Simulation summary

## W6PtRh in No. 123, +2% [001] uniaxial strain
PET-OMat-S (machine-learned potential) results
mean atomic volume: 16 Å³/atom

## InAl3As2P2 in P3m1, -1.5% uniaxial strain along [11-20]
OFR2 results
mean atomic volume: 23 Å³/atom

## MgO in No. 87
BLYP results
mean atomic volume: 15 Å³/atom
measured: MgO (Fm-3m): volume = 9.33 Å³/atom (298 K, diffraction)

## CH3Cl in No. 14, under 2 GPa pressure
HSE06+D3(BJ) results
mean atomic volume: 10 Å³/atom

## Nb5Mo3 in No. 123, -1.6% [001] uniaxial strain
SOGGA results
mean atomic volume: 16 Å³/atom

## MgMo5S8 in No. 216
r2SCAN results
mean atomic volume: 19 Å³/atom

## CuHg2AlSe4 in No. 8, +2% [001] uniaxial strain
PET-MAD-S 1.6 (machine-learned potential) results
mean atomic volume: 26 Å³/atom

## Hf3Rh2PdAl3 in P-62m, -2% biaxial strain in the (0001) plane
r2SCAN results
mean atomic volume: 17 Å³/atom

## Li4SiGeS6 in No. 8, +1.5% equibiaxial strain in (001)
vdW-DF-cx results
mean atomic volume: 20 Å³/atom

## Hf3VCo4 in No. 123, -1% equibiaxial strain in (001)
SevenNet-l3i5 (machine-learned potential) results
mean atomic volume: 15 Å³/atom

## YRu4Si6 in No. 121
r2SCAN results
mean atomic volume: 16 Å³/atom

## Pb5ZnSe6 in No. 12, +1% [001] uniaxial strain
r2SCAN results
mean atomic volume: 28 Å³/atom

## Tl2CuCl2Br2 in No. 139, -1% equibiaxial strain in (110)
r2SCAN results
mean atomic volume: 27 Å³/atom

## WRu4NiAl2 in No. 166, +2.4% equibiaxial strain in (10-10)
PBEsol results
mean atomic volume: 14 Å³/atom

## SmFeSn in No. 129
PET-OMat-S (machine-learned potential) results
mean atomic volume: 23 Å³/atom

## Ba2Ga3Al4Ge in No. 115, +3% equibiaxial strain in (001)
PET-MAD-S 1.6 (machine-learned potential) results
mean atomic volume: 24 Å³/atom

## K2TeBr4I2 in No. 12
r2SCAN results
mean atomic volume: 38 Å³/atom

## AgPS in Pnma
WC results
mean atomic volume: 20 Å³/atom

## SnSi4Ge4C in Cm, +1.5% biaxial strain in the (100) plane
r2SCAN results
mean atomic volume: 20 Å³/atom

## LuAgMo2O8 in No. 164, under 10 GPa pressure
r2SCAN+SOC results
mean atomic volume: 14 Å³/atom

## Ag2HgSnSe4 in Pmn21
PBEsol results
mean atomic volume: 27 Å³/atom
measured: volume = 27.13 Å³/atom (diffraction)

## CaTiCl6 in No. 148
PET-OMat-S (machine-learned potential) results
mean atomic volume: 27 Å³/atom

## Ag2NiAu in No. 123, under 1.5 GPa pressure
PBEsol results
mean atomic volume: 15 Å³/atom

## V4O9 in No. 62, +1% [010] uniaxial strain
r2SCAN results
mean atomic volume: 12 Å³/atom
measured: unstrained V4O9 (Pnma): volume = 11.76 Å³/atom (diffraction)

## hexagonal NbSi2
r2SCAN+rVV10 results
mean atomic volume: 14 Å³/atom
measured: volume = 14.60 Å³/atom (diffraction)

## YNbSe4 in No. 15
r2SCAN results
mean atomic volume: 25 Å³/atom

## Pt7Pd in Fm-3m
PET-OMat-S (machine-learned potential) results
mean atomic volume: 16 Å³/atom

## Ba3GeAlSn2 in No. 44
PBEsol results
mean atomic volume: 34 Å³/atom

## B2 InTe, under 6 GPa pressure
r2SCAN results
mean atomic volume: 26 Å³/atom
measured: InTe (Fm-3m) at ambient pressure: volume = 29.22 Å³/atom (diffraction)

## Li2TeF6 in No. 162, P-31m ordering, 33% unlike pairs
SevenNet-0 (machine-learned potential) results
remark: doubtful: it relaxed to a cell whose proportions differ from the given one's by over 8%
mean atomic volume: 11 Å³/atom

## In3GaP2Bi2 in No. 38
r2SCAN results
mean atomic volume: 30 Å³/atom

## rock-salt AlN, -3% [110] uniaxial strain
PBEsol results
mean atomic volume: 8 Å³/atom
measured: unstrained AlN (P63mc): volume = 10.43 Å³/atom (diffraction)